Calculated properties

PBEsol gives the tetragonal ZrFePdSi2(100) surface (I-4m2) (slab thickness = 5.8 Å) (remark: doubtful) a work function φ of 4.26 eV.

PBE gives the monoclinic ordered In0.4Ga0.2Al0.4As(010) surface (Cm) (slab thickness = 4.2 Å) a mean nearest-neighbour (NN) spacing of 2.472 Å, a film thickness (nucleus to nucleus) of 2.886 Å and a minimum atomic pair distance r_min of 2.423 Å.

PW91 gives rhombohedral LaY2ScO6 (R3) an electron effective mass of 0.99 mₑ.

SevenNet-l3i5 (machine-learned potential) gives GaSc2AlO6 (R3) a polycrystalline shear modulus in the Voigt-Reuss-Hill approximation of 80.05 GPa, a Hill-averaged Young's modulus of 208.6 GPa, a C11 of 325.8 GPa, a C12 of 159.9 GPa, a C13 of 102.1 GPa and a C33 of 242.7 GPa.

PBE predicts that monoclinic ordered Si0.5Ge0.5 (Cm) has a unit-cell parameter a of 13.16 Å, a lattice parameter b of 3.969 Å and a lattice parameter c of 9.714 Å.

PBEsol gives the (001) surface of MnFeGaAs (P21) (4.7 Å film) a computed E_g of 0.00 eV.

r²SCAN+rVV10 predicts that tetragonal ordered Sr2AlTa0.5Nb0.5O6 (I4/mmm) (remark: doubtful: it includes the strain energy of another functional's geometry) has a Sr2AlNbO6–Sr2AlTaO6 mixing energy (P4/mmm endmembers as reference) of 0.111 meV atom⁻¹.

EAM (force field) predicts that the orthorhombic TaWMo(100) surface (Fmm2) (slab thickness = 6.3 Å) has a surface energy γ of 2.62 J/m2.

r2SCAN gives Sb substituting for S (next to 3 Ge) in trigonal ordered Sn0.5Ge0.5S2 (P-3m1) (sublattice concentration 1/16) a computed widest DOS gap near the Fermi level E_F of 0.243 eV and a computed ε(lowest unoccupied) − ε(highest occupied) of 0.000 eV.

HSEsol predicts that Li3As (Fm-3m) has a computed widest DOS gap near the Fermi level E_F of 1.789 eV and a computed ε(lowest unoccupied) − ε(highest occupied) of 1.789 eV.

PBEsol predicts that the rhombohedral ordered AlAs0.5Sb0.5(11-20) surface (R3m) (slab thickness = 8.5 Å) has a valence band maximum below the vacuum level of 5.10 eV.

r2SCAN gives the (010) surface of HfNbAl6 (C2/m) (3.9 Å film) an electronic DOS in a window of about ±0.2 eV centered on the Fermi energy of 0.604 states/eV per atom.

HSE06 predicts that a neutral Ti-on-Si antisite in TiSiO4 (Cmmm) (24-atom cell) has a computed widest DOS gap near the Fermi level E_F of 2.911 eV and a computed ε(lowest unoccupied) − ε(highest occupied) of 2.911 eV.

LDA predicts that the (001) face of low cristobalite (SiO2) (slab thickness = 12.4 Å) has a computed E_g of 3.60 eV. In experiments on bulk SiO2 (phase not stated), the band gap is 9.0 eV (300 K).

PBE gives the rhombohedral ordered In0.5Ga0.5As0.5Sb0.5(11-20) surface (R3m) (slab thickness = 8.5 Å) a conduction band minimum below the vacuum level of 3.88 eV.

LDA gives MgZnO2 (Cm) (under +3% of biaxial strain in the (11-20) plane) a computed widest DOS gap near the Fermi level E_F of 1.658 eV and a computed ε(lowest unoccupied) − ε(highest occupied) of 1.658 eV. In the lab, MgZnO2 (alloy, P63mc) shows a band gap of 4.5 eV (film).